Computed values

## tetragonal AlGa₄Ir (space group I4/mcm, #140), (001) in-plane biaxial strain of -3.6%, no out-of-plane cell relaxation
r2SCAN results
calculated band gap: 0.00 eV

## VMo8 (space group I4/mmm)
PBEsol+DMFT results
calculated band gap: 0.00 eV

## monoclinic CdPbS₃SeSn₂ (space group Cm, #8)
HSE12s results
calculated band gap: 0.71 eV

## Ba5Hf4Se13 (space group I4/mmm), on the lattice of Ba5Hf4S13
HSE06 results
calculated band gap: 0.28 eV

## MgZnGa4O8 (space group Amm2), on the lattice of MgZnAl4O8
HSE06 results
calculated band gap: 4.98 eV
experimental value: unstrained MgZnGa4O8 (alloy, Fd-3m): band gap = 4.75 eV (optical absorption)

## KBe2BO3F2 (space group R32)
HSE06@PBE results
calculated band gap: 8.16 eV
experimental value: optical gap = 8.43 eV (UV absorption edge)

## gray arsenic, uniaxially strained by +1.5% along [112̄0]
HSE06+D3(BJ) results
calculated band gap: 0.00 eV
experimental value: unstrained As (Cmce): band gap = 0.29 eV (quoted from a scanning tunnelling study)

## tetragonal Au₃Co₃Sn₂ (space group P4̄m2, #115)
PBEsol results
remark: doubtful
calculated band gap: 0.00 eV

## monoclinic Ge₂SSe₃ (space group Pm, #6)
HSE06 results
calculated band gap: 0.45 eV

## orthorhombic Ag₂Pt₆Zn (space group Fmmm, #69), (001) in-plane biaxial strain of +3.6%, no out-of-plane cell relaxation
HSE06 results
calculated band gap: 0.00 eV

## trigonal AgCo₈Ni (space group P3m1, #156), +3% isotropic strain within the (112̄0) plane
LDA results
calculated band gap: 0.00 eV

## Ag2AlGaSe4 (space group I-4), -1.6% biaxial strain in the (001) plane
HSE06@PBE results
calculated band gap: 1.80 eV